Calculated properties

| crystal | symmetry | case | method | remark | result | observed |
|---|---|---|---|---|---|---|
| CoCa2O3Br | No. 129 | - | HSE06+D3(BJ) | - | theoretical smallest direct gap 2.820 eV; hole mass (harmonic mean over directions) 1.115 m_e | - |
| digallium triselenide | No. 169 | ε_biax = +1% in the (10-10) plane | B1WC | - | theoretical smallest direct gap 1.858 eV | unstrained Ga2Se3 (α, sphalerite, F-43m): smallest direct gap 2.1 eV |
| C9H8ClNO3 | P-1 | at 3 GPa | evGW0@r2SCAN | - | theoretical smallest direct gap 5.650 eV | - |
| ZnN6 | No. 5 | ε_biax = +2.4% in the (010) plane | r2SCAN0 | - | theoretical smallest direct gap 6.043 eV | - |
| C3H6N2S | No. 14 | at p = 1 GPa | PBEsol+D3(BJ) | doubtful: the cells may differ in a second way, such as a distortion that only some of them made, so their differences needn't come from the stated change | theoretical smallest direct gap 3.395 eV | - |
| YAlCO | P63mc | - | revTPSS | - | theoretical smallest direct gap 2.120 eV | - |
| MoCaBa2O6 | No. 87 | - | AM05 | - | theoretical smallest direct gap 2.213 eV | - |
| lanthanum stannate | No. 227 | - | HSEsol | - | theoretical smallest direct gap 4.368 eV | optical gap 3.93 eV (cubic, hydrothermal powder, 13 nm crystallites, from absorption edge, UV-vis diffuse reflectance) |
| ordered OsAsTe0.5Se0.5 | No. 2 | - | revM11 | - | theoretical smallest direct gap 6.561 eV | - |
| In2CdGeAs4 | No. 121 | - | HSE06 hybrid DFT | - | theoretical smallest direct gap 0.402 eV | - |
| SrNbNO2 | P4/mmm | - | HSE06 hybrid DFT | - | theoretical smallest direct gap 1.114 eV | SrNbNO2 (alloy, I4/mcm): band gap 1.9 eV (optical absorption edge) |
| bismuth disulfide | No. 12 | - | rev-vdW-DF2 | - | theoretical smallest direct gap 1.241 eV | - |
| WSrBa2O6 | No. 12 | ε_biax = +2.25% in the (010) plane | HSE06 hybrid DFT | - | theoretical smallest direct gap 4.398 eV; energy relative to the unstrained cell 8.646 meV/atom; mean in-plane stress, positive in tension 3.913 GPa | - |
| Cd3BeS4 | No. 215 | - | TPSSh | - | theoretical smallest direct gap 2.522 eV | - |
| Mg2PN3 | No. 36 | uniaxially strained by +0.75% along [001] | RS-DDH | - | theoretical smallest direct gap 6.488 eV; median energy of the optical transitions 11.47 eV | - |
| WV2O8 | No. 35 | - | DFT (PBEsol) | doubtful: two programs disagree under PBEsol | theoretical smallest direct gap 1.373 eV | - |
| Sn2HfS2Se4 | No. 8 | - | LC-ωPBE | - | theoretical smallest direct gap 6.299 eV | - |
| SnIn2SrO6 | No. 148 | ε_biax = -0.5% in the (0001) plane | HSE06 hybrid DFT | - | theoretical smallest direct gap 4.006 eV; energy relative to the unstrained cell 0.857 meV/atom; mean in-plane stress, positive in tension -1.572 GPa | - |
| C11H12FIN4O3 | P1 | - | optB86b-vdW | - | theoretical smallest direct gap 3.084 eV | - |
| AgCdF3 | Pm-3m | - | DFT-LDA | - | theoretical smallest direct gap 2.066 eV | - |
| MoCaS4 | No. 88 | - | LC-ωPBE | - | theoretical smallest direct gap 6.030 eV | - |
| GaB2NP2 | P3m1 | - | HISS | - | theoretical smallest direct gap 2.574 eV; hole mass (harmonic mean over directions) 0.360 m_e; shear modulus (Hill average) 154.0 GPa; Young's modulus (Hill average) 361.9 GPa; elastic constant C11 416.9 GPa; elastic constant C12 74.58 GPa | - |
| BaSc2HfO6 | P4/mmm | on the lattice of BaAl2HfO6 | r2SCAN meta-GGA | - | theoretical smallest direct gap 1.815 eV | - |
| carbon disulphide | No. 64 | - | PBEsol+D3 | - | theoretical smallest direct gap 3.417 eV | - |